First-principles data

## TaRh (space group P4/nmm)
DFT (PBEsol) results
density of states within about 0.2 eV of the Fermi level: 0.870 states/eV per atom
mean Fermi velocity: 3.867 10⁵ m/s

## PdAu2In (space group P3m1), ε = -2.25% along [11-20], all other strain components zero
r2SCAN meta-GGA results
density of states within about 0.2 eV of the Fermi level: 0.343 states/eV per atom
mean Fermi velocity: 7.835 10⁵ m/s
energy relative to the unstrained cell: 3.042 meV/atom
uniaxial stress, positive in tension: -2.580 GPa

## Mo5Ge (space group Cmmm)
BEEF-vdW results
remark: doubtful: the average over energy may be far from the value at the Fermi level itself, and can even change the other way
density of states within about 0.2 eV of the Fermi level: 0.874 states/eV per atom

## MgTaCo2 (space group Fm-3m)
WC results
density of states within about 0.2 eV of the Fermi level: 0.605 states/eV per atom
mean Fermi velocity: 3.152 10⁵ m/s
spin polarisation near the Fermi level: 43.55 %
largest spin moment on one atom: 0.506 μB

## MnAu2Ag6 (space group P-1), [100] axis strained uniaxially by -2%
PBEsol+SOC results
density of states within about 0.2 eV of the Fermi level: 0.350 states/eV per atom
largest spin moment on one atom: 3.939 μB
largest orbital moment on one atom, in size: 0.015 μB

## Cu3Au-type Mn3Ge, +1.6% biaxial strain in (111), no Poisson relaxation
GAM results
density of states within about 0.2 eV of the Fermi level: 1.161 states/eV per atom
mean Fermi velocity: 2.867 10⁵ m/s
spin polarisation near the Fermi level: -61.90 %
largest spin moment on one atom: 3.709 μB
energy relative to the unstrained cell: 2.378 meV/atom
mean in-plane stress, positive in tension: 2.273 GPa
experimental value: unstrained Mn3Ge (Pm-3m): ordered moment = 0.87 μB (powder, for Mn, saturation magnetisation per Mn)

## hexagonal FeGe, [11-20] axis strained uniaxially by +0.8%
DFT (PBEsol) results
density of states within about 0.2 eV of the Fermi level: 0.804 states/eV per atom
spin polarisation near the Fermi level: -56.27 %
largest spin moment on one atom: 1.391 μB
energy relative to the unstrained cell: 0.618 meV/atom
uniaxial stress, positive in tension: 1.728 GPa
experimental value: unstrained FeGe (hexagonal, P6/mmm): ordered moment = 1.67 μB (for Fe, 4.2 K)

## LaZnGe (space group P6_3/mmc)
optB88-vdW results
density of states within about 0.2 eV of the Fermi level: 0.735 states/eV per atom

## FePt3 (space group P4/mmm)
DFT (PBEsol) results
remark: not the ground state
density of states within about 0.2 eV of the Fermi level: 1.102 states/eV per atom
mean Fermi velocity: 3.978 10⁵ m/s
spin polarisation near the Fermi level: 8.90 %
largest spin moment on one atom: 2.876 μB
orbital moment of the most magnetic element: 0.074 μB
experimental value: FePt3 (Cu3Au type, Pm-3m): ordered moment = 3.3 μB (for Fe, atomically ordered, neutron diffraction)

## MnRhPd6 (space group Fmmm), on the lattice of MnRhNi6
DFT (PBEsol) results
remark: doubtful
density of states within about 0.2 eV of the Fermi level: 1.172 states/eV per atom

## Co3Ga2In2 (space group R-3m), +0.75% biaxial strain parallel to (10-10)
r2SCAN meta-GGA results
density of states within about 0.2 eV of the Fermi level: 0.850 states/eV per atom
energy relative to the unstrained cell: 1.123 meV/atom
mean in-plane stress, positive in tension: 1.776 GPa

## CuSF (space group C2/m)
DFT-LDA results
density of states within about 0.2 eV of the Fermi level: 0.411 states/eV per atom

## FeCo3 (space group P-6m2)
HSE06 hybrid DFT results
density of states within about 0.2 eV of the Fermi level: 0.466 states/eV per atom
spin polarisation near the Fermi level: -51.37 %
largest spin moment on one atom: 3.133 μB

## ordered Zr0.5Ti0.5WC2 (space group C2/m)
BLYP results
density of states within about 0.2 eV of the Fermi level: 0.338 states/eV per atom

## Cr4GeC2As (space group P-6m2)
HSE06 hybrid DFT results
density of states within about 0.2 eV of the Fermi level: 0.213 states/eV per atom
spin polarisation near the Fermi level: -13.91 %
largest spin moment on one atom: 2.843 μB

## Zr5NbC2As2 (space group Amm2)
r2SCAN meta-GGA results
remark: doubtful
density of states within about 0.2 eV of the Fermi level: 0.351 states/eV per atom

## Ti3Al (space group Pm-3n), fixed V3Al cell
r2SCAN meta-GGA results
density of states within about 0.2 eV of the Fermi level: 1.103 states/eV per atom

## In3Se2S (space group Immm), fixed Sc3Se2S cell
optB88-vdW results
density of states within about 0.2 eV of the Fermi level: 0.364 states/eV per atom

## CrB2 (space group R-3m)
optB88-vdW results
density of states within about 0.2 eV of the Fermi level: 0.417 states/eV per atom

## V2CAs2 (space group R-3m), -1.5% biaxial strain parallel to (0001)
rev-vdW-DF2 results
remark: doubtful: the average over energy may be far from the value at the Fermi level itself, and can even change the other way
density of states within about 0.2 eV of the Fermi level: 0.743 states/eV per atom

## Cd2SnCuS4 (space group Imm2)
HSE06 hybrid DFT results
density of states within about 0.2 eV of the Fermi level: 0.186 states/eV per atom

## ordered Hf0.25Zr0.75Sb0.5As0.5 (space group P3m1)
HSEsol results
remark: doubtful
density of states within about 0.2 eV of the Fermi level: 0.225 states/eV per atom

## Sc2CdGa2 (space group P4/mbm)
SCAN results
density of states within about 0.2 eV of the Fermi level: 0.603 states/eV per atom

## ZrRh6Al (space group P4/mmm), +1% biaxial strain parallel to (001)
DFT (PBEsol) results
density of states within about 0.2 eV of the Fermi level: 0.794 states/eV per atom
energy relative to the unstrained cell: 2.351 meV/atom
mean in-plane stress, positive in tension: 2.812 GPa